First-principles data

HSE06 run on Sr3LaAsSe3 (space group I-43m) finished: computed band gap = 1.83 eV
r2SCAN+rVV10 run on CsAgHfTe3 (space group Cmcm) finished: computed band gap = 0.00 eV
r²SCAN run on Lu3Co2Si3 (space group Cmcm) finished: computed band gap = 0.00 eV
HSE06 run on Zr2VW2ReO16 (space group P-1) finished: computed band gap = 2.28 eV
r²SCAN run on CdZnF4 (space group C2/c) finished: computed band gap = 3.84 eV
HSE06 run on hafnium titanate (space group C2/m) finished: computed band gap = 4.20 eV; vs expt.: HfTiO4 (orthorhombic, Pbcn): optical gap = 3.42 eV (film, annealed, indirect allowed transition, XPS Hf:Ti 0.38:0.62, optical absorption)
HSE06 run on AgCdAsS3 (space group P4322) finished: computed band gap = 2.20 eV; vs expt.: AgCdAsS3 (C2/c): band gap = 2.2 eV (powder)
HSE06 run on Ge5As4 (space group P21/m) finished: computed band gap = 1.92 eV
HSE06 run on rubidium carbonate (space group P21/c) finished: computed band gap = 5.60 eV
GGA-PBEsol run on La2YThN4 (space group R-3m) finished: computed band gap = 0.00 eV
HSE06 run on Ba2HfSnO6 (space group P4/mmm) finished: computed band gap = 3.34 eV
HSE06 run on Mo3OS5 (space group Cmc21) finished: computed band gap = 1.49 eV
r²SCAN run on Pd7Se2 (space group P21/c) finished: computed band gap = 0.00 eV
HSE06 run on aluminium phosphide (space group P4/nmm) finished: computed band gap = 1.22 eV; vs expt.: AlP (F-43m): band gap = 2.45 eV (300 K)
HSE06 run on CuIn8Ga7Al16O48 (space group P2) finished: computed band gap = 1.65 eV
HSE06 run on K4MgCl6 (space group R-3c) finished: computed band gap = 6.49 eV